First-principles data

PBEsol predicts that Sc4Ir3 (#166) has a DOS within ~0.2 eV of E_F of 0.573 states/eV per atom, an isotropic shear modulus μ (Hill approximation) of 53.94 GPa, a polycrystalline Young's modulus (Hill) of 143.3 GPa, an elastic stiffness constant C11 of 212.8 GPa, an elastic stiffness constant C12 of 104.5 GPa and an elastic stiffness constant C13 of 107.4 GPa.
PBEsol predicts that Ag2InBi3 (#38) (biaxially strained by +1.5% in the (001) plane) has a V/N of 26 Å^3/atom.
vdW-DF2 predicts that CdGaPSe (#160) has an isotropic shear modulus μ (Hill approximation) of 23.89 GPa, a polycrystalline Young's modulus (Hill) of 60.88 GPa, an elastic stiffness constant C11 of 76.12 GPa, an elastic stiffness constant C12 of 25.12 GPa, an elastic stiffness constant C13 of 25.89 GPa and an elastic stiffness constant C33 of 102.1 GPa.
r²SCAN gives AgYS2O8 (#12) (keeping the AgInS2O8 lattice) a strong-absorption onset (α = 10 μm⁻¹) of 6.723 eV, a reflectivity R(λ = 589 nm) of 6.781 %, a real part of the complex refractive index at 589 nm of 1.704, an absorption index k at 589 nm of 0.000, a real part of the complex refractive index at 193 nm of 2.025 and an absorption index k at 193 nm of 0.055.
r²SCAN predicts that Pb2TiO4 (#139) (under 12 GPa) has a theoretical band gap E_g of 1.5 eV.
GW (G0W0 from PBE) predicts that Ge3Cl8 (F-43c) (at 4 GPa) has a theoretical direct band gap of 6.047 eV.
rVV10 gives C8H12N4 (#2) a V/N of 9 Å^3/atom. As measured, it has a volume of 9.86 Å³/atom (183 K, diffraction).
r²SCAN gives Ag6SeO6 (#148) (biaxially strained by +1% in the (11-20) plane) a theoretical direct band gap of 0.631 eV.
HSE06 gives chalcopyrite CuGaSe2 (biaxially strained by -0.8% in the (110) plane) a lattice parameter along the a axis of 5.644 angstrom, a length of lattice vector c of 11.02 angstrom, a D_calc of 5.509 g/cm3, an average nearest-neighbor distance of 2.420 angstrom, a shortest Ga–neighbor distance in the first coordination shell of 2.418 angstrom and a largest Ga–ligand distance in the first coordination shell of 2.424 angstrom. When unstrained CuGaSe2 (I-42d) is measured, a = 5.618 Å. When unstrained CuGaSe2 (chalcopyrite, I-42d) is measured, the density is 5.56 g/cm³.
PBEsol gives CuB2GeO6 (#148) an enthalpy of formation of -1.8 eV per atom.
vdW-DF-C09 predicts that NaGaPH (#186) has a V/N of 17 Å^3/atom.
PBEsol gives Fe5Ga (#12) (treated as non-magnetic) a theoretical band gap E_g of 0.0 eV.
r²SCAN predicts that Hf3NiO (Cmcm) has a bulk modulus B of 178 GPa.
rev-vdW-DF2 gives PtAgCuAl (#47) (under +2.25% shear between [010] and [100]) a DOS within ~0.2 eV of E_F of 0.376 states/eV per atom, a ⟨v_F⟩ of 7.048 10⁵ m/s, a strain energy of 2.105 meV/atom and a shearing stress of 2.023 GPa.
G0W0+BSE gives C2H18CdN2O12S2 (#2) (under 1 GPa) a binding energy E_b of the lowest-energy direct exciton of 1.467 eV and a BSE refractive index at 589 nm of 1.579.
r²SCAN gives TaRu (#129) an enthalpy of formation of -0.2 eV per atom.
r²SCAN predicts that HfFeAs (#189) (remark: not the ground state) has a DOS within ~0.2 eV of E_F of 0.337 states/eV per atom, a spin polarisation near the Fermi level of 40.28 % and a maximum site-projected spin moment of 1.814 μB.
PBEsol predicts that Ru3Co2Rh3 (#25) (under 7.5 GPa) has a largest Ru–ligand distance in the first coordination shell of 2.646 angstrom and a relative volume variation of -2.370 %.
GW (G0W0 from HSE06) gives Li6PO5I (#216) (biaxially strained by +3% in the (001) plane, cell otherwise fixed) a theoretical direct band gap of 7.995 eV.
PET-OMat-S (machine-learned potential) gives Na2LiAsSe4 (#82) a lowest zone-centre optic mode frequency (negative when imaginary) of 31.82 1/cm.
r²SCAN gives Ta2Se3 (#11) (+0.5% axial strain in the [100] direction) a largest Se–ligand distance in the first coordination shell of 3.100 angstrom.
PET-OMAD-S (machine-learned potential) gives Pb2ZnSnTe4 (R3m) a V/N of 30 Å^3/atom.
GW (G0W0 from HSE06) gives CsHgInCl6 (#149) a theoretical band gap E_g of 5.6 eV.
optB88-vdW predicts that HfWS2Se2 (#8) has a DOS within ~0.2 eV of E_F of 0.562 states/eV per atom.
PBEsol gives Co2Au3In2Bi (#25) (under 8 GPa) a lattice parameter along the a axis of 4.328 angstrom, a b lattice parameter of 6.199 angstrom, a length of lattice vector c of 5.110 angstrom, a D_calc of 13.90 g/cm3, an average nearest-neighbor distance of 2.657 angstrom and a shortest Au–neighbor distance in the first coordination shell of 2.715 angstrom.
HSE06 gives CuTa2Sb3 (P-4m2) a bulk modulus B of 139 GPa.
GW (G0W0 from PBE) predicts that ordered Mg0.5Zn0.5O (#156) (+3% axial strain in the [11-20] direction) has a theoretical band gap E_g of 3.4 eV. When Mg0.5Zn0.5O (alloy) is measured, the band gap is 4.5 eV (film, metastable solid solution).
HSE06+D3 gives Sn2TiS4Se2 (P3m1) a theoretical band gap E_g of 1.0 eV.
TPSS predicts that Cd4SnS5 (#166) has a DOS within ~0.2 eV of E_F of 0.068 states/eV per atom.
LDA gives CoRu2Ni (P4/mmm) (remark: doubtful) a net magnetic moment μ of 0.2 μB/atom.
optB88-vdW gives NbWPtCu (#25) (under 16 GPa) a DOS within ~0.2 eV of E_F of 0.665 states/eV per atom and a ⟨v_F⟩ of 4.068 10⁵ m/s.
PET-OMat-S (machine-learned potential) predicts that RuCuAl2 (P4/mmm) has a bulk modulus B of 154 GPa.